At the GGA-PBEsol level, a 2D form of SnGeSb4Te8 shows an ionization potential of 4.7 eV. At the HSE12 level, a (11-20)-oriented hexagonal PdPt surface in #187 (t_film = 9.5 Å) shows a calculated bandgap energy of 0.0 eV. According to PBEsol+D3, a (11-20)-oriented rhombohedral Zn3CdTe4 surface in #160 (t_film = 10.9 Å) (remark: doubtful: it includes the strain energy of another functional's geometry) has a surface energy γ of 0.5 J/m². According to r²SCAN, orthorhombic Al4CuRu4Nb in #38 has a formation enthalpy of -0.6 eV per atom. According to PBEsol+D3(BJ), a (010)-oriented monoclinic Al2Ga3P2Sb3 surface in #8 (t_film = 6.2 Å) has an EA of 4.8 eV. At the r2SCAN+SOC level, a (11-20)-oriented rhombohedral CuBa surface in #166 (t_film = 6.6 Å) shows a workfunction of 2.5 eV. When CuBa (P63/mmc) is measured, the work function is 2.5 eV. According to GGA-PBEsol, a neutral v(Zn) center (next to 4 Se) in rhombohedral Zn2Cd3Se4Te in #160 (40-site supercell) (remark: doubtful: the moment doesn't fit the electron count, so bands are partly filled on this k-mesh) has a total magnetization of the cell of 0.820 Bohr magnetons and a highest spin moment of any atom of 0.139 Bohr magnetons. At the PET-MAD-S 1.6 (machine-learned potential) level, trigonal Bi2In2AuAg3Sn2 in #156 shows a highest phonon frequency at q = 0 for the cell used in the calculation of 167.0 cm⁻¹. According to HSE, orthorhombic In3AlPAsSb2 in #38 has a calculated bandgap energy of 0.5 eV. According to PET-OMat-S (machine-learned potential), tetragonal RhTa4Zr4 in #139 has a θD from the mean sound velocity of 162.7 K. According to r2SCAN+D4, a neutral v(P) center (site 5 of 5) in trigonal Ga6NP5 in #156 (48-atom host supercell, chemical potentials taken from the elemental phases) has a defect formation enthalpy ΔHf of 3.4 eV. According to HSE, a (10-10)-oriented hexagonal AlTi2N surface in #194 (t_film = 5.1 Å) has a workfunction of 4.2 eV.